Crystal & System & Method & N(E) within ~0.2 eV of EF [states/eV per atom] & Average electron speed at the Fermi level [10⁵ m/s] & Spin polarisation near the Fermi level [%] & Maximum spin magnetic moment on a single atom [Bohr magnetons] & experiment \\
\hline
L12 Ni3Al & +1% (001) biaxial strain & AM05 & 0.948 & 2.314 & -37.08 & 0.243 & unstrained Ni3Al (cubic Cu3Au type (L1_2), Pm-3m): ordered moment = 0.075 μB (for Ni, magnetisation) \\